Calculated properties

PET-MAD-S 1.6+D3(BJ) (machine-learned potential) predicts that YSc2InN4 [Cccm] has a volume of 12.4 Å³ per atom.
DFT (LDA) gives MoWSe$_4$ [P-6m2] a volume of 19.4 Å³ per atom.
DFT (PBEsol) predicts that Sn3Ge4Se4Te3 [R3m] (+1.6% biaxial strain in the (0001) plane) has a volume of 25.9 Å³ per atom.
DFT (r2SCAN) predicts that SnAuNi$_2$ [P4/mmm] (+2.4% (001) biaxial strain) has a volume of 14.6 Å³ per atom.
DFT (LDA) predicts that fluorite-type cobalt disilicide has a volume of 12.2 Å³ per atom. Measurements on CoSi2 (Fm-3m) find a volume of 12.87 Å³/atom (diffraction).
DFT (PBE) predicts that cubic germanium monotelluride [Fm-3m] has a volume of 27.0 Å³ per atom. Experimentally, it has a volume of 26.81 Å³/atom (diffraction).
PET-OMat-S (machine-learned potential) predicts that calcite-type aluminium orthoborate (-3% (0001) biaxial strain) has a volume of 7.8 Å³ per atom. Experiment gives unstrained AlBO3 (R-3c) a volume of 7.91 Å³/atom (diffraction).
PET-OMat-S (machine-learned potential) gives MnNiLa$_2$S$_6$ [Fm-3m] a volume of 19.4 Å³ per atom.
DFT (r2SCAN) gives Ba$_3$P [P6$_3$/mcm] (at p = 6 GPa) a volume of 33.6 Å³ per atom.
SevenNet-0 (machine-learned potential) predicts that NbTaLi$_2$P$_2$I$_2$ [P-6m2] has a volume of 19.8 Å³ per atom.
MACE-MPA-0+D3(BJ) (machine-learned potential) predicts that Ga$_2$Sc$_3$N$_5$ [C2/m] (-1.5% (001) biaxial strain) has a volume of 10.3 Å³ per atom.
rev-vdW-DF2 gives BiFeO3 [P4mm] (+0.8% biaxial strain in the (001) plane) a volume of 13.2 Å³ per atom. Experimentally, unstrained BiFeO3 (R3c) has a volume of 12.36 Å³/atom (296 K, diffraction).
DFT (PBEsol) gives NbNaS$_2$ [P6$_3$/mmc] (-3% (11-20) biaxial strain) a volume of 16.8 Å³ per atom. Experiment gives unstrained NbNaS2 (P63/mmc) a volume of 17.81 Å³/atom (diffraction).
DFT (PBEsol) gives BiFe$_2$KAs [I4mm] (+0.75% (100) biaxial strain) a volume of 21.3 Å³ per atom.
PBE+D3(BJ) gives GaS (gallium monosulfide) [P6$_3$mc] a volume of 21.5 Å³ per atom. In the lab, GaS (P63/mmc) shows a volume of 21.57 Å³/atom (diffraction).
EAM (force field) predicts that TaWMo [Fmm2] (-3% biaxial strain in the (001) plane) has a volume of 15.8 Å³ per atom.
PW91 predicts that PdSi (palladium monosilicide) [P2$_1$3] has a volume of 14.7 Å³ per atom. In experiments on PdSi (Pnma), the volume is 14.65 Å³/atom (diffraction).
MACE-MPA-0 (machine-learned potential) gives rock-salt calcium monoselenide a volume of 26.7 Å³ per atom.
CHGNet 0.3.0 (machine-learned potential) predicts that CuNi [C2/m] (uniaxial [010] strain of +1.2%) has a volume of 11.2 Å³ per atom.
PET-MAD-S 1.6 (machine-learned potential) predicts that Zr$_3$HfO$_8$ [Pmmm] has a volume of 10.9 Å³ per atom.
DFT (PBEsol) gives monoclinic barium bismuth oxide [C2/m] (+0.5% (001) biaxial strain) a volume of 16.5 Å³ per atom. As measured, unstrained BaBiO3 (C2/m) has a volume of 16.35 Å³/atom (diffraction).
rev-vdW-DF2 predicts that TaYP$_2$Cl$_2$ [P-6m2] has a volume of 20.6 Å³ per atom.
PBE+D3(BJ) gives W$_2$S$_3$Te [P3m1] a volume of 18.9 Å³ per atom.
PBEsol+D3(BJ) predicts that CdAs$_2$ (cadmium diarsenide) [I4$_1$22] has a volume of 23.3 Å³ per atom.
PET-OMat-S (machine-learned potential) predicts that wurtz-stannite Cu$_2$MgSiSe$_4$ (uniaxial [100] strain of -3%) has a volume of 22.2 Å³ per atom. In the lab, unstrained Cu2MgSiSe4 (Pmn21) shows a volume of 21.98 Å³/atom (293 K, diffraction).
r²SCAN+rVV10 predicts that cubic LaTiO3 [Pm-3m] (-1.2% biaxial strain in the (001) plane) has a volume of 11.9 Å³ per atom. Experimentally, unstrained LaTiO3 (Pm-3m) has a volume of 12.05 Å³/atom (diffraction).
DFT (PBE) predicts that wurtzite indium(III) arsenide (-3% (0001) biaxial strain) has a volume of 28.1 Å³ per atom. Experiment gives unstrained InAs (F-43m) a volume of 27.79 Å³/atom (diffraction).
DFT (PBE) gives In$_2$O (indium(I) oxide) [Pn-3m] a volume of 22.4 Å³ per atom.
PBE+D3(BJ) gives AlPN2 [P3m1] a volume of 11.1 Å³ per atom.
MACE-MPA-0 (machine-learned potential) predicts that ZnMgNI [R3m] (at p = 16 GPa) has a volume of 14.9 Å³ per atom.
Stillinger-Weber (force field) predicts that Cd$_6$Se$_5$Te [P3m1] has a volume of 28.7 Å³ per atom.
DFT (PBEsol) predicts that Ta$_2$O$_4$S [C2/m] (at p = 1.5 GPa) has a volume of 20.5 Å³ per atom.